Simulation summary

Ru2Ni2Cu3Al7 (P4mm) by DFT-PBE → mean atomic volume 13 A^3/atom
Co2GeSi (P21) by DFT-PBEsol → mean atomic volume 11 A^3/atom
hexagonal W3TaS8 (P-6m2) by PBE+D3(BJ) → mean atomic volume 18 A^3/atom
tetragonal ordered In0.5Al0.5Sb (P-4m2) by DFT (LDA) → mean atomic volume 31 A^3/atom
trigonal LaScO3 (lanthanum scandate) (P3m1), at p = 4 GPa by DFT-PBEsol → mean atomic volume 13 A^3/atom; vs observed: LaScO3 (Pnma) at ambient pressure: volume = 13.31 Å³/atom (diffraction)
Sn2Si3Ge5 (Imm2) by GFN1-xTB (tight binding) → mean atomic volume 25 A^3/atom
Pb2MgSSe2 (Immm) by MACE-MPA-0 (machine-learned potential) → mean atomic volume 26 A^3/atom
Li2MnFeO4 (I-4m2), -1% uniaxial strain along [110] by PET-OMat-S (machine-learned potential) → mean atomic volume 9 A^3/atom
Ge3Cl8 (P21/c), +0.8% uniaxial strain along [010] by rev-vdW-DF2 → mean atomic volume 24 A^3/atom
monoclinic Ni7IrSi8 (Cm) by GFN1-xTB (tight binding) (remark: doubtful: it relaxed to a cell whose proportions differ from the given one's by over 8%) → mean atomic volume 14 A^3/atom
tetragonal GaScSrO4 (I4mm) by MACE-MPA-0 (machine-learned potential) → mean atomic volume 13 A^3/atom
hexagonal Co3Ti3GeSi2 (P-62m), -0.8% isotropic strain within the (0001) plane by DFT-PBE → mean atomic volume 13 A^3/atom
tetragonal calcium titanate by DFT-PBE → mean atomic volume 11 A^3/atom; vs observed: volume = 11.76 Å³/atom (298 K, diffraction)
trigonal GaInPAs (P3m1), +2.4% isotropic strain within the (0001) plane by DFT-PBEsol → mean atomic volume 25 A^3/atom
monoclinic LuAlLa2O6 (Pm) by DFT-PBE → mean atomic volume 17 A^3/atom
monoclinic hafnium oxide by DFT-PBE → mean atomic volume 12 A^3/atom; vs observed: volume = 11.53 Å³/atom (diffraction)
hexagonal TaZrN2 (P-6m2), ε_[11-20] = -0.75%, uniaxial by PET-MAD-S 1.6 (machine-learned potential) → mean atomic volume 11 A^3/atom
orthorhombic Sn2Cd2S2TeSe (Pmm2) by MACE-MPA-0 (machine-learned potential) → mean atomic volume 26 A^3/atom
monoclinic ZnMnS2 (Cm), -0.75% isotropic strain within the (001) plane by PET-OMat-S (machine-learned potential) → mean atomic volume 21 A^3/atom
TiZr2O6 (C222) by DFT-PBEsol → mean atomic volume 23 A^3/atom
monoclinic Li3PS2Se2 (P21) by DFT-PBE → mean atomic volume 22 A^3/atom
orthorhombic ZrGe3O8 (Pmmm) by rigid-ion Morse (force field) → mean atomic volume 10 A^3/atom
C15 TaV2 (Fd-3m), +2% uniaxial strain along [001] by DFT (LDA) → mean atomic volume 14 A^3/atom; vs observed: unstrained TaV2 (Fd-3m): volume = 15.29 Å³/atom (diffraction)
monoclinic NbBiTe5 (Pm) by DFT-PBE → mean atomic volume 54 A^3/atom